With DFT-r2SCAN, we obtain for Fe2Co4AlAs [P4/mmm] a calculated band gap of 0.0 eV.
With DFT-PBE, we obtain for K2CaXeO6 [Fm-3m] a D_calc of 3.88 g/cm3, an E_hull (compound itself excluded from the hull) of 254 meV atom⁻¹ and a cohesion energy of 3.10 eV atom⁻¹.
Calculations on Mg4Mn5(AsO4)6 [I-4] with r2SCAN+U yield a formation energy of -2.1 eV atom⁻¹.
With DFT-r2SCAN, we obtain for NaReN2 [P-6m2] a magnetic moment per atom of 0.0 μB/atom.
With DFT-PBE, we obtain for NdZn3P3 [P63/mmc] a formation energy of -0.6 eV atom⁻¹.
With DFT-HSE06, we obtain for SnCl2 [Amm2] a calculated E_g^dir of 3.73 eV. As measured, SnCl2 (Pnma) has a band gap of 3.9 eV (300 K, diffuse reflectance).
Calculations on Cs2MgSnTe4 [I-42m] with r2SCAN+rVV10 yield a D_calc of 4.93 g/cm3 and a cohesion energy of 3.06 eV atom⁻¹.
Calculations on Ac2NiVO6 [C2/m] with r2SCAN+U yield a formation energy of -3.0 eV atom⁻¹.
Calculations on Ag2MnSnSe4 [Pmn21] with r2SCAN+rVV10 yield a D_calc of 5.52 g/cm3, an E_hull (compound itself excluded from the hull) of 22 meV atom⁻¹ and a cohesion energy of 3.43 eV atom⁻¹.
With DFT-r2SCAN, we obtain for orthorhombic LiFeO2 [Pmmn] a D_calc of 4.40 g/cm3, an E_hull (compound itself excluded from the hull) of 40 meV atom⁻¹ and a cohesion energy of 4.87 eV atom⁻¹. In the lab, LiFeO2 (cubic, Fm-3m) shows a density of 4.368 g/cm³ (single crystal).
With DFT-r2SCAN, we obtain for NaGaH3 [C2/m] a mean atomic volume of 13 Å³/atom.
With DFT-r2SCAN, we obtain for Rb2PoI6 [I4/m] an ε_elec from r2SCAN of 4.93.
Calculations on orthorhombic perovskite KCaF3 with DFT-r2SCAN yield a D_calc of 2.73 g/cm3, an E_hull (compound itself excluded from the hull) of 1 meV atom⁻¹ and a cohesion energy of 4.83 eV atom⁻¹. Experiment gives KCaF3 (Pnma) a density of 2.67 g/cm³ (single crystal, laser host, lightly Yb-doped).
Calculations on Lu2HgF8 [P-1] with a learned potential, on a structure that the potential relaxed and DFT didn't yield a MLIP-relaxed volume (no DFT relaxation) of 12.04 Å³/atom, a formation energy from a machine-learning potential on its own relaxed structure without DFT relaxation of -3.572 eV atom⁻¹ and a ML-potential decomposition energy (negative if stable, structure relaxed by the potential and not by DFT) of 61 meV atom⁻¹.
With r2SCAN+rVV10, we obtain for BaPtC2 [P4/nmm] an incompressibility of 69 GPa.
Calculations on (H3O)UO2(PO4)·3H2O [P21] with r2SCAN+rVV10 yield a mean atomic volume of 10 Å³/atom.
Calculations on Cs3CoF6 [Fm-3m] with DFT-r2SCAN yield a rigidity modulus of 12 GPa and a Young modulus of 33 GPa.
With r2SCAN+U, we obtain for Mg3MnO4 [Pm-3m] a rigidity modulus of 110 GPa and a Young modulus of 268 GPa.
Calculations on CoFe3O6 [R3] with DFT-PBE yield a D_calc of 5.51 g/cm3, an E_hull (compound itself excluded from the hull) of 43 meV atom⁻¹, a cohesion energy of 5.03 eV atom⁻¹ and a DOS(E_F) of 0.11 per eV per atom.
With DFT-PBEsol, we obtain for Ti3Tc2 [I4/mmm] a mean atomic volume of 15 Å³/atom.
Calculations on RbFe2Cl2F5 [P4/mbm] with DFT-HSE06 yield a calculated band gap of 4.0 eV.
With DFT-r2SCAN, we obtain for Tl4CuO2I2 [Ibam] a formation energy of -0.7 eV atom⁻¹.
With DFT-r2SCAN, we obtain for Li4ThGeN4 [P21/m] a mean atomic volume of 12 Å³/atom.
Calculations on NdFeN2 [P3121] with DFT-r2SCAN yield a formation energy of -1.0 eV atom⁻¹.